(103)-oriented defect chalcopyrite zinc gallium selenide surface (I-4) by r²SCAN+rVV10 => surface energy 0.7 J/m²
Nd2Ni12P7 (P-6) by RPBE => adsorption energy of H by RPBE -0.59 eV, adsorption energy of S by RPBE -1.75 eV, adsorption energy of H less that of S by RPBE 1.16 eV
BaPb2H2(CO3)2 (R-3m) by r²SCAN+rVV10 => net moment 0.0 μB per atom
Mg3ZnS4 (Pmn21) by G₀W₀@r²SCAN (with r²SCAN's spin-orbit coupling added) => theoretical least direct gap by G0W0 with spin-orbit coupling 5.05 eV, theoretical excess of the least direct gap over the band gap by G0W0 with spin-orbit coupling 0.00 eV
AuBe5-type ZrNi5 (F-43m) by DFT (r2SCAN) => shear modulus 98 GPa, Young's modulus 252 GPa [measured: ZrNi5 (F-43m): Young's modulus 250.2 GPa (polycrystal, film, nanoindentation)]
CdAl4O7 (C2/c) by DFT (r2SCAN) => bulk modulus 140 GPa
CeCoGe3 (I4mm) by DFT (r2SCAN) => largest atomic moment 0.88 μB, magnetisation 0.00 T, size of the spin polarisation at Fermi level 0.00 %, lead of parallel spins over the best other order -7 meV per magnetic atom [measured: saturation moment per atom 0.086 μB (single crystal, in a saturating field, along c, magnetization)]
UTc2Ni (P4/mmm) by DFT (r2SCAN) => density 13.57 g/cm³, energy above competing phases 5 meV/atom, cohesive energy 5.83 eV/atom, states at Fermi level 0.87 per eV per atom
CdZn2S3 (C2221) by DFT (r2SCAN) => energy of formation -0.9 eV per atom
Mg2Ge2As3P (C2) by derived from HSE06, and from the study of doping limits (r²SCAN+rVV10, against HSE06's band edges) => span between the two doping limits 1.33 eV
PtCd (P4/mmm) by DFT (r2SCAN) => energy of formation -0.4 eV per atom
BaNb2O6 (barium metaniobate) (Pmma) by hybrid DFT (HSE06) => complexity factor of the electrons in HSE06 5.2, electron mass in HSE06, in the lightest direction 0.30 mₑ, electron mass in HSE06, in the heaviest direction 22.74 mₑ, least vertical distance from the electrons' band to the next, near its edge, in HSE06 0.00 eV, assured complexity factor of the electrons in HSE06 5.2, assured density-of-states mass of the electrons in HSE06 1.97 mₑ
GeSi2As3 (Cm) by r²SCAN+D4 => bulk modulus 36 GPa
BaMgBiF (P4/nmm) by r²SCAN+rVV10 => volume 26 Å³ per atom
Sr7CaCr8O32 (P1) by DFT (r2SCAN) => energy of formation -2.5 eV per atom
Ba3Ti2O7 (I4/mmm), no spin by DFT (r2SCAN) => density 6.01 g/cm³, cohesive energy 6.28 eV/atom
NiSeO4 (nickel selenate) (Cmcm) by r²SCAN+U+rVV10 => largest atomic moment 1.71 μB, magnetisation 0.00 T, lead of parallel spins over the best other order -13 meV per magnetic atom
(001)-oriented Sc2HfN3 surface (I4/mmm) by DFT (r2SCAN) (remark: on (001), N next to Sc, H to N and Sc) => barrier to splitting adsorbed NH3 in r2SCAN 0.64 eV, transition-state energy for splitting NH3 in r2SCAN -0.017 eV
Pt4SeS3 (P-4m2) by DFT (r2SCAN) => electronic permittivity by r2SCAN 13.19
Cu2GaAlS4 (I-4), interstitial Ni atom by the study of a defect (r²SCAN, against HSE06's band edges) => defect's formation energy in mid-gap, under the growth that favours it 1.74 eV, interstitial's formation energy in mid-gap, from its element 1.67 eV
HgNi8Co3(PO4)8 (P1) by r²SCAN+U (remark: the magnetic order is undecided) => net moment 0.1 μB per atom
VMnFe4Si2 (R-3m) by DFT (r2SCAN) => largest atomic moment 3.01 μB, magnetisation 0.54 T, size of the spin polarisation at Fermi level 100 %, lead of parallel spins over the best other order 8 meV per magnetic atom
(101)-oriented BiTa3O9 surface (Pnma) by DFT (r2SCAN) => ionization potential 5.5 eV
Tl2Cu2SnS4 (Fmm2) by r²SCAN+rVV10 => shear modulus 19 GPa, Young's modulus 49 GPa